Calculated properties

CdHg4Te5 (space group I-4m2)
functional: r2SCAN meta-GGA
ρ: 7.267 g/cc
mean nearest-neighbour distance: 2.844 angstrom
unit cell dimension a: 4.661 angstrom
unit cell dimension c: 32.67 angstrom
⟨d⟩ from the Hg site to its 4 NNs: 2.847 angstrom

ZnPb₃S₃Te (space group R3m)
functional: DFT (PBEsol)
θD from elastic constants: 156.2 K

CaPb4Se3S2 (space group Cm)
functional: r2SCAN meta-GGA
mean interatomic distance between sulfur and its 6 nearest neighbouring atoms: 2.997 angstrom
mean interatomic distance between selenium and its 6 nearest neighbouring atoms: 3.052 angstrom

Al₂Mg₃O₆ (space group R3m)
functional: DFT-LDA
remark: doubtful: it includes the strain energy of another functional's geometry
formation energy from the elements: -2.94 eV atom⁻¹

MgHg3S4 (space group C2/m)
functional: r2SCAN meta-GGA
remark: without LO-TO splitting
maximum zone-center phonon frequency (no LO-TO splitting): 335 cm⁻¹

BeZn4S5 (space group I-4m2)
functional: DFT (PBEsol)
formation energy from the elements: -0.87 eV atom⁻¹

Be3Hg2ZnS6 (space group P3m1), -2.4% biaxial strain in the (0001) plane
functional: PET-OMat-S (machine-learned potential)
E_strained − E_unstrained: 8.470 meV per atom
mean in-plane stress σ∥ (positive = tensile): -2.958 GPa

Fr2MnI2Cl4 (space group I4/mmm), -1% biaxial strain in the (001) plane
functional: r2SCAN meta-GGA
cell volume per atom: 34.7 Å³ per atom

FeGa2O4 (space group P-3m1)
functional: rVV10
lowest zone-center optical phonon frequency (negative if imaginary): 73.30 cm⁻¹

PbCu₂Y (space group Fm-3m)
functional: DFT (PBEsol)
formation energy from the elements: -0.21 eV atom⁻¹

PdBaGe₃ (space group I4mm), -1% uniaxial deformation along [110]
functional: r2SCAN meta-GGA
cell volume per atom: 21.7 Å³ per atom

Sc6As2PSb3 (space group C2/m)
functional: DFT (PBEsol)
formation energy from the elements: -1.21 eV atom⁻¹

Nb₂SrBa₃O₉ (space group P-3m1), (0001) plane strained biaxially by +1.2%
functional: DFT-LDA
cell volume per atom: 15.1 Å³ per atom
measured: unstrained Nb2SrBa3O9 (P63/mmc): volume 16.33 Å³/atom (diffraction)

Sn₂CdPbSe₄ (space group P2/m), +1.5% uniaxial deformation along [100]
functional: DFT (PBEsol)
E_strained − E_unstrained: 0.889 meV per atom
uniaxial stress (tension positive): 0.741 GPa

Mn₄HgS₂Te₃ (space group R3m)
functional: optB86b-vdW
remark: not the ground state
density of states within about 0.2 eV of the Fermi energy: 0.469 states/eV per atom
spin polarisation near the Fermi level: -65.92 %
largest on-site spin moment: 4.354 μB

Mg₂ClI₃ (space group Pm)
functional: r2SCAN+D3(BJ)
ω_max(Γ) of the simulation cell: 284.1 cm⁻¹